compound & symmetry & case & functional & V/N [Å^3/atom] & measured \\
\hline
CrZrN2 & Pnma & - & r2SCAN meta-GGA & 10.4 & - \\
NiNb3S6 & P6322 & - & r2SCAN meta-GGA & 17.4 & volume = 17.12 Å³/atom (diffraction) \\
monoclinic Sr$_{8}$Bi$_{4}$O$_{17}$ & Cm, #8 & - & r2SCAN meta-GGA & 16.4 & - \\
rhombohedral Zr$_{4}$C$_{3}$N & R$\bar{3}$m, #166 & - & r2SCAN meta-GGA & 12.8 & - \\
tetragonal RhCu$_{8}$ & I4/mmm, #139 & - & r2SCAN meta-GGA & 11.8 & - \\
rhombohedral Ru$_{4}$Pt$_{3}$ & R$\bar{3}$m, #166 & - & r2SCAN meta-GGA & 14.3 & - \\
tetragonal LaNiSi & I4$_{1}$md, #109 & - & r2SCAN meta-GGA & 20.4 & - \\
orthorhombic HfZr$_{2}$Rh$_{3}$ & Immm, #71 & - & r2SCAN meta-GGA & 17.9 & - \\
tetragonal CaCuSF & P4/nmm, #129 & - & r2SCAN+rVV10 & 14.8 & - \\
rhombohedral Ac$_{2}$Ge$_{2}$Te & R$\bar{3}$m, #166 & - & r2SCAN+rVV10 & 30.6 & - \\
RbSrCl3 & Pm-3m & - & r2SCAN meta-GGA & 36.0 & - \\
hexagonal K-Ti-Bi compound KTi3Bi5 & P6/mmm & - & r2SCAN+rVV10 & 29.1 & - \\
tetragonal Sc$_{2}$IrIn$_{8}$ & P4/mmm, #123 & - & r2SCAN meta-GGA & 22.2 & - \\
MnRu3Si8 & P4/mmm & - & r2SCAN meta-GGA & 13.9 & - \\
antiperovskite Ti$_{3}$TlC & - & - & r2SCAN meta-GGA & 15.3 & - \\
tetragonal FeCoPt$_{2}$ & P4/mmm, #123 & - & r2SCAN meta-GGA & 13.6 & - \\
tetragonal LaFe$_{2}$Al$_{2}$B & P4/mmm, #123 & - & r2SCAN meta-GGA & 15.9 & - \\
orthorhombic ErCoSi & Pnma, #62 & - & r2SCAN meta-GGA & 16.2 & - \\
Ta2Al4C5 & R-3m & - & r2SCAN meta-GGA & 11.2 & - \\
kagome Fe3Sn2 & R-3m & - & r2SCAN+rVV10 & 16.1 & - \\
NaCl-type CaTe & - & - & r2SCAN+rVV10 & 32.0 & volume = 31.93 Å³/atom (diffraction) \\
orthorhombic Tb$_{5}$GeSi$_{2}$ & Cmcm, #63 & - & r2SCAN meta-GGA & 25.1 & - \\
FePt6Zn & P4/mmm & - & r2SCAN meta-GGA & 14.7 & - \\
tetragonal erbium nickel silicide ErNi3Si & I4mm & - & r2SCAN meta-GGA & 14.0 & - \\
tetragonal SrLa$_{2}$Se$_{4}$ & I$\bar{4}$2d, #122 & - & HSE06 hybrid DFT & 27.2 & - \\
chalcopyrite ZnSiP2 & I-42d & - & r2SCAN+rVV10 & 18.8 & - \\
orthorhombic NdFeAl$_{4}$ & Pmma, #51 & - & r2SCAN meta-GGA & 17.9 & - \\
K2HfTeO6 & R3 & no spin & r2SCAN meta-GGA & 15.7 & - \\
Cu2ZnSiTeS3 & P1 & - & r2SCAN+rVV10 & 19.6 & - \\
CrP2O7 & P21 & - & HSE06 hybrid DFT & 12.4 & - \\
LaMg2Pd & Cmcm & - & r2SCAN meta-GGA & 23.8 & - \\
trigonal NaMn$_{3}$Te$_{6}$ & P$\bar{3}$m1, #164 & - & r2SCAN+rVV10 & 26.2 & - \\